Calculated properties

According to PET-MAD-S 1.6 (machine-learned potential), trigonal Li<sub>2</sub>ClI in #156 (remark: without LO-TO splitting) has a top optical phonon of 390 cm-1.
According to PBEsol, LiHS in Pmc21 (-3% uniaxial strain along [010], other dimensions held) (remark: without LO-TO splitting) has a top optical phonon of 2572 cm-1.
Experiment gives MoSSe (P3m1) a highest zone-centre phonon of 442 cm⁻¹ (film, 1 layer, 10 K, Raman). According to optB88-vdW, 3R-MoSSe (biaxially strained by -3% in the (0001) plane) (remark: without LO-TO splitting) has a top optical phonon of 432 cm-1.
According to PET-OMat-S (machine-learned potential), monoclinic MnSeTe in #14 (remark: without LO-TO splitting) has a top optical phonon of 318 cm-1.
When InS (Pnnm) is measured, the highest zone-centre phonon is 317.6 cm⁻¹ (single crystal, 300 K, Raman scattering). At the PBE+D3(BJ) level, hexagonal InS in #194 (remark: without LO-TO splitting) shows a top optical phonon of 289 cm-1.
At the SevenNet-0 (machine-learned potential) level, YVCoCu in Amm2 (remark: without LO-TO splitting) shows a top optical phonon of 241 cm-1.
According to MACE-MPA-0 (machine-learned potential), orthorhombic Al<sub>2</sub>InN<sub>3</sub> in #36 (remark: without LO-TO splitting) has a top optical phonon of 692 cm-1.
According to rigid-ion Morse (force field), SiGeO4 in I41md (-2% uniaxial strain along [001]) (remark: without LO-TO splitting) has a top optical phonon of 1028 cm-1.
At the r2SCAN level, rhombohedral ZnCdGaAl<sub>3</sub>O<sub>8</sub> in #160 (biaxially strained by -0.75% in the (0001) plane) (remark: without LO-TO splitting) shows a top optical phonon of 828 cm-1.
At the PET-OMat-S (machine-learned potential) level, monoclinic HfTiSiGe in #6 (remark: without LO-TO splitting) shows a top optical phonon of 363 cm-1.
According to PBE, IrOTe in P3m1 (remark: without LO-TO splitting) has a top optical phonon of 327 cm-1.
According to MACE-MPA-0 (machine-learned potential), cubic Ba1 Hf2 O6 Sr1 in Fm-3m (remark: without LO-TO splitting) has a top optical phonon of 794 cm-1.